First-principles data

## ZrSi2 [#70], nickel replacing silicon (NiSi), 1 of 24 replaced
DFT-PBE results
near-Fermi-level density of states (DOS, window half-width ≈ 0.4 eV): 0.461 states/eV per atom

## VWGe2Si2 [#65]
PET-OMat-S (machine-learned potential) results
bulk modulus B_0: 170 GPa

## KO4Br(001) [#88], 6.5 Å thick
DFT-PBEsol results
calculated lowest direct band-gap energy E_dir: 3.304 eV

## NbWS4 [#187], iron replacing niobium (FeNb), 1 of 4 replaced
GFN1-xTB (tight binding) results
near-Fermi-level density of states (DOS, window half-width ≈ 0.4 eV): 0.299 states/eV per atom

## MnGaAlSe4 [#160]
PBE+D3(BJ) results
near-Fermi-level density of states (DOS, window half-width ≈ 0.2 eV): 0.241 states/eV per atom
spin polarization near the Fermi level: 19.30 %
highest spin moment of any atom: 4.022 μB

## Fe2CoNi [Pmmm]
DFT-PBE results
total magnetic moment per atom: 1.9 μ_B/atom

## Sn2SiGeO8 [Imm2]
DFT-PBEsol results
V/N: 10 Å³/atom

## Li8Na4Hg3Pb [Pm-3m]
PET-OMat-S (machine-learned potential) results
isotropic shear modulus μ (Hill approximation): 8.41 GPa
Young's modulus (Voigt–Reuss–Hill average): 22.15 GPa
largest normal-mode wavenumber at the simulation cell's Brillouin-zone center: 296.4 cm^-1
alloy formation enthalpy from the Fm-3m parent compounds Li2NaPb and Li2NaHg: 6.006 meV/atom
polycrystalline Poisson's ratio ν (Hill average): 0.317
polycrystalline longitudinal sound velocity: 2.575 km s⁻¹

## HgZnSeTe(11-20) [#156], 12.9 Å thick
DFT-PBEsol results
ionisation energy: 5.3 eV

## TiVSi4 [#11], chromium replacing vanadium (Cr_V), 1 of 4 replaced
DFT-r2SCAN results
remark: doubtful: it includes the strain energy of another functional's geometry
energy of substitution: 0.9 eV

## beta-Ge3N4 [#176]
PET-OMAD-S+D3(BJ) (machine-learned potential) results
V/N: 12 Å³/atom

## CuGaS2 [#123], neutral copper antisite on the sulfur site (CuS) (next to 2 Cu and 4 Ga), vs. pure elements, 32 atoms/cell
DFT-r2SCAN results
defect formation energy: 2.2 eV

## Zn2Al3 [#12]
DFT-PBEsol results
lattice parameter along the a axis: 4.812 angstrom
b-axis lattice constant: 14.20 angstrom
lattice parameter c: 2.780 angstrom

## HfZrN2(11-20) [#187], 4.7 Å thick
DFT-PBEsol results
surface energy σ: 2.8 J/m^2

## TiPtSi2 [#31]
PET-MAD-S 1.6 (machine-learned potential) results
isotropic shear modulus μ (Hill approximation): 57.38 GPa
Young's modulus (Voigt–Reuss–Hill average): 153.5 GPa

## Al4AsSb3 [R3m], (11-20) surface, 8.5 Å film
DFT-r2SCAN results
calculated lowest direct band-gap energy E_dir: 1.476 eV

## WMoS3Te [#156], neutral molybdenum antisite on the tellurium site (MoTe), supercell of 24 atoms
DFT-HSE06 results
calculated E_LUMO − E_HOMO: 0.031 eV
net spin magnetization integrated over the cell: 2 μB
highest spin moment of any atom: 1.786 μB

## ferroelectric LiTaO3(11-20), 5.1 Å thick
r2SCAN+D3(BJ) results
ionisation energy: 6.6 eV

## In3GaP4 [#215], neutral gallium vacancy (VGa), supercell of 32 atoms
DFT-PBEsol results
mean outward relaxation of the nearest neighbours around the defect: -0.208 angstrom
greatest distance moved by any host atom: 0.208 angstrom

## LaPt4In [#119], neutral lanthanum vacancy (VLa), in-plane strain: +1% biaxial, plane: (001), cell size: 24 atoms, μ_i = μ_i(pure element)
DFT-PBE results
remark: doubtful: it includes the strain energy of another functional's geometry
defect formation energy: 2.9 eV

## rutile GeO2(101), 4.8 Å thick
DFT (LDA) results
remark: doubtful: it includes the strain energy of another functional's geometry
surface energy σ: 1.4 J/m^2

## TaTiC2(110) [#123], 8.8 Å thick
AM05 results
near-Fermi-level density of states (DOS, window half-width ≈ 0.2 eV): 0.239 states/eV per atom

## BaSr3Al2Nb2O12 [#107]
SevenNet-l3i5 (machine-learned potential) results
V/N: 13 Å³/atom

## hexagonal close-packed Rh
PET-OMat-S (machine-learned potential) results
V/N: 14 Å³/atom
observed: Rh (Fm-3m): volume = 13.75 Å³/atom (diffraction)

## Hf3TiO8 [I-42m], neutral H interstitial, 24-atom cell
DFT (LDA) results
calculated max. energy gap near E_F: 3.378 eV
calculated E_LUMO − E_HOMO: 0.000 eV

## Al2AsSb [#160]
DFT-r2SCAN results
E_form: -0.4 eV per atom

## Ga3NAs2(11-20) [#156], 5.6 Å thick
PBEsol+D3(BJ) results
ionisation energy: 5.1 eV

## GaAl4As5(11-20) [#160], 4.1 Å thick
DFT-PBE results
ionisation energy: 5.5 eV

## Sb2SeTe2 [R3m], sheet, 3 layers
PBE+D3(BJ) results
remark: doubtful
ionisation energy: 5.3 eV

## CdCl2 [R-3m], sheet, 3 layers
DFT (LDA) results
ionisation energy: 8.3 eV

## Cd4Te3Se [#160], neutral cadmium vacancy (VCd) (site 1 of 2), in-plane strain: -3% biaxial, plane: (111), cell size: 32 atoms, μ_i = μ_i(pure element)
SevenNet-l3i5 (machine-learned potential) results
defect formation energy: 0.9 eV

## InBP2 [#160], neutral phosphorus vacancy (VP) (4-fold site), supercell of 28 atoms
r2SCAN+rVV10 results
near-Fermi-level density of states (DOS, window half-width ≈ 0.4 eV): 0.122 states/eV per atom